Calculated properties

Formula; Symmetry; Case; observed; Functional; Remark; Result
SSe3SnTi; -; sheet, -1% uniaxial strain along a shortest lattice vector; -; GGA-PBE; -; frequency of the lowest Γ-point optical mode (negative values denote imaginary frequencies) 51.45 cm^-1
tetragonal Ga3PtSm; I-4m2; -; -; GGA-PBE; -; "density ρ 9.363 g/cm3; mean nearest-neighbor separation 2.693 Å; lattice constant a 4.257 Å; unit cell dimension c 10.86 Å; avg. NN distance at the Pt site (4 neighbors) 2.577 Å"
tetragonal Au2Cl6CsLi; I-4m2; at 1.5 GPa; -; GGA-PBEsol; -; cell volume per atom 26 Å^3/atom
orthorhombic B4CaCdH16; Cmm2; -; -; GGA-PBEsol; doubtful; reciprocal of the direction-averaged inverse hole effective mass 3.190 m_e
trigonal LaScTe3; P3m1; on the lattice of LaAlTe3; -; GW (G0W0 from PBE); -; calculated energy band gap 1.7 eV
trigonal HfPtS2Se2; P3m1; +2% uniaxial strain along [1-100]; -; r²SCAN+D3(BJ); -; "reciprocal of the direction-averaged inverse hole effective mass 1.315 m_e; E_strain 3.751 meV atom⁻¹; σ_uniaxial (tensile > 0) 2.743 GPa"
orthorhombic ordered GeS0.125Te0.875; Pmmm; -; -; GGA-PBEsol; -; "density ρ 6.276 g/cm3; mean nearest-neighbor separation 2.872 Å; lattice constant a 4.134 Å; unit cell dimension b 8.257 Å; unit cell dimension c 11.68 Å; avg. NN distance at the Ge site (6 neighbors) 2.922 Å"
A7 antimony; -; -; highest zone-centre phonon = 150.1 cm⁻¹ (rhombohedral beta-antimony, Raman microscopy); GGA-PBE; without LO-TO splitting; highest phonon wavenumber at q = 0 (without LO–TO splitting) 146 cm^-1
tetragonal As2BIn; P-4m2; +4.5% biaxial strain in the (001) plane, other dimensions held; -; PBEsol+D3(BJ); -; "density of states within about 0.2 eV of the Fermi energy 0.044 states/eV per atom; E_strain 39.92 meV atom⁻¹; mean in-plane normal stress in the tension-positive convention 6.817 GPa"
monoclinic Cu2InO4Sc; C2/m; -; -; DFT-LDA; -; "shortest center-to-vertex distance in the In coordination polyhedron 2.152 Å; maximum first-shell In–neighbour separation r_max 2.180 Å"
orthorhombic ordered Sn0.5Si0.5O2; Pnc2; -; -; GGA-PBE; without LO-TO splitting; highest phonon wavenumber at q = 0 (without LO–TO splitting) 812 cm^-1
trigonal Al2O6PbSn; P-3m1; on the lattice of PbAl2GeO6; -; PBE+D3(BJ); -; density of states within about 0.2 eV of the Fermi energy 0.095 states/eV per atom
rhombohedral Ba2O12Ti3Zr2; R-3; +1.5% uniaxial strain along [11-20]; -; GGA-PBEsol; doubtful; reciprocal of the direction-averaged inverse hole effective mass 2.227 m_e
Hf3Ti5N8; P4/mmm; -; -; SevenNet-l3i5 (machine-learned potential); -; elastic-constant Debye temperature TD 590.7 K
Mg4CdZnO6; P2/m; at 8 GPa; -; GGA-PBEsol; -; "frequency of the lowest Γ-point optical mode (negative values denote imaginary frequencies) 125.0 cm^-1; one-third of the trace of the high-frequency dielectric tensor 3.841; polarization-averaged long-wavelength refractive index 1.960"
monoclinic ordered Sn0.75Ge0.25O2; C2/m; -; -; GGA-PBEsol; -; calculated lowest direct band-gap energy E_dir 0.877 eV